First-principles data

compound; space group; case; method; remark; result; measured
Be1 Si1 Sr1; No. 194; (11-24)-oriented surface; r2SCAN meta-GGA; -; E_surf 0.99 J m-2; -
B4 Cr1 Mg1; No. 71; -; r2SCAN meta-GGA; -; "max. atomic moment 2.00 μB; spontaneous magnetization 0.00 T; magnitude of the spin polarisation P at the Fermi energy 0.00 %; E(lowest non-FM order) − E(FM) -80 meV per magnetic atom"; -
Ga3 Si1 Tc2; No. 99; -; r2SCAN meta-GGA; the magnetic order is undecided; "max. atomic moment 0.44 μB; spontaneous magnetization 0.09 T; magnitude of the spin polarisation P at the Fermi energy 51 %; E(lowest non-FM order) − E(FM) 4 meV per magnetic atom"; -
Gd1 Nb1 O16 Zr6; No. 1; -; r2SCAN meta-GGA; -; E_form -3.63 eV/atom; -
B2 Cd1 F1 K1 O6 Zn2; No. 163; (0001)-oriented surface; r2SCAN meta-GGA; -; E_surf 0.40 J m-2; -
Al1 B6 Fe7; No. 51; -; r2SCAN meta-GGA; -; "volumetric mass density 6.54 g/cc; energy relative to competing phases 14 meV per atom; crystal binding energy relative to isolated atoms 5.51 eV/atom; electronic DOS g(E_F) 0.36 per eV per atom"; -
O5 Sr1 Ti2; No. 63; -; r2SCAN meta-GGA; -; average volume per atom 13.9 Å³ per atom; O5 Sr1 Ti2 (Cmm2): volume = 24.65 Å³/atom (diffraction)
Al1 Co3 Nb2; No. 194; (20-23)-oriented surface; r2SCAN meta-GGA; -; E_surf 2.62 J m-2; -
NH4Be2(BO3)F2; R3; neutral B vacancy, B-rich; r2SCAN+rVV10; -; E_form 11.24 eV; -
Ag1 Al5 S8; No. 216; H_i center; the study of a defect in HSE06 (with r2SCAN's lattice and size correction); -; "HSE06 donor charge transition level below the conduction band minimum 0.99 eV; E_A − E_VBM of the defect (HSE06) 1.38 eV; min(E_T − E_V, E_C − E_T) for the deepest defect level in HSE06 0.99 eV; HSE06 formation energy of H_i⁺ at the VBM (H2 gas reference) 0.74 eV"; -
Ba1 Mn1 O2; No. 152; (01-12)-oriented surface; PET-MAD, on structures that it relaxed and DFT didn't; on (01−12), with the saddle 0.59 eV below the gas; E_a(H2(g) dissociative adsorption, MLIP//MLIP) 0.00 eV; -
RbPbF3; Pnma; -; HSE06 hybrid DFT; -; calculated band gap 4.58 eV; -
Bi1 K2 Nb1 O6; No. 195; -; HSE06 hybrid DFT; -; calculated band gap 3.39 eV; -
As2 La1 Pd4; No. 136; -; r2SCAN meta-GGA; -; average volume per atom 17.9 Å³ per atom; -
rock-salt MgS; Fm-3m; -; EOM-CCSD; -; "mean F-center absorption energy (EOM-CCSD) 3.52 eV; lowest F-center absorption energy (EOM-CCSD) 3.52 eV; EOM-CCSD splitting of the F-centre absorption band 0.00 eV"; -
Cs4Zr5O12; R-3m; -; r2SCAN+rVV10; -; E_form -3.13 eV/atom; -
Ti4O; Pmmm; (100) surface; r2SCAN meta-GGA; -; E_surf 2.08 J m-2; -
Sc2Ge2O7; Fd-3m; (111) surface; r2SCAN meta-GGA; -; E_surf 1.60 J m-2; -
LiSrCaMg2ScN4; P21/m; -; r2SCAN meta-GGA; -; bulk modulus 100 GPa; -
Al1 Gd3 Mg2 O12 Si2; No. 142; -; r2SCAN meta-GGA; -; "volumetric mass density 5.82 g/cc; energy relative to competing phases -11 meV per atom; crystal binding energy relative to isolated atoms 6.54 eV/atom"; -
Ga1 Li1 S3 Si3 Zn1; No. 12; -; HSE06 hybrid DFT; -; calculated E_g (direct) 1.36 eV; -
Al4 O8 Sn1; No. 12; -; HSE06 hybrid DFT; -; calculated E_g (direct) 5.05 eV; -
Ba8 F23 Li6 Mg2 N1; No. 71; -; r2SCAN meta-GGA; -; net spin moment 0.00 μ_B/atom; -
PtSi; P212121; -; r2SCAN, harmonic; -; "lowest zone-centre optical mode frequency calculated with r2SCAN (negative if imaginary) 42 cm⁻¹; r2SCAN maximum zone-center phonon frequency without the nonanalytic correction 414 cm⁻¹; lowest cell-doubling phonon frequency (r2SCAN, negative if imaginary) 39 cm⁻¹; largest-magnitude imaginary frequency in the r2SCAN phonon spectrum (shown as negative, 0 if none) 0 cm⁻¹; highest frequency in the r²SCAN phonon dispersion 424 cm⁻¹; first moment of the normalized r2SCAN phonon density of states 209 cm⁻¹"; -
Cs1 Hf3 In8 Sc9 Se24; No. 166; -; r2SCAN+rVV10; -; "average surface energy of the equilibrium crystal shape 0.32 J m-2; dominant facet family's share of the equilibrium crystal shape (ECS) area 58 %; flatness of the Wulff construction 3.2; elongation of the crystal's equilibrium form 1; equilibrium morphology sphericity 0.74; ΔE_f (5 nm particle) -1.348 eV/atom"; -
As4 In1 Pr5; No. 63; -; r2SCAN+rVV10; -; average volume per atom 28.7 Å³ per atom; -
Ge1 Pt5 Sc1; No. 123; (001)-oriented surface; r2SCAN meta-GGA; -; E_surf 1.16 J m-2; -
As3 Li1 Si8; No. 11; -; r2SCAN meta-GGA; -; "volumetric mass density 2.89 g/cc; energy relative to competing phases 23 meV per atom; crystal binding energy relative to isolated atoms 4.09 eV/atom"; -
Al5 Mn4 Pb1; No. 129; -; r2SCAN meta-GGA; -; bulk modulus 61 GPa; -
Ca5 Mo6 O30 Zn7; No. 2; -; r2SCAN meta-GGA; -; net spin moment 0.00 μ_B/atom; -
Ag4 Cd1 Ge2 Hg1 S8; No. 81; -; r2SCAN meta-GGA; -; "donor level depth E_C − E_D (hydrogenic model) 16.8 meV; effective Bohr radius of a hydrogenic donor 37.5 angstrom; ε_static (point-charge screening) 11.4"; -
ZnS2; Pa-3; (201) surface; r2SCAN meta-GGA; -; E_surf 0.43 J m-2; -